{"formula": "CuF₆Sn", "sg": "P3̄1c", "experimental value": "CuF6Sn (R-3): volume = 13.12 Å³/atom (diffraction)", "xc": "SevenNet-l3i5 (machine-learned potential)", "V/N [Å3/atom]": 14}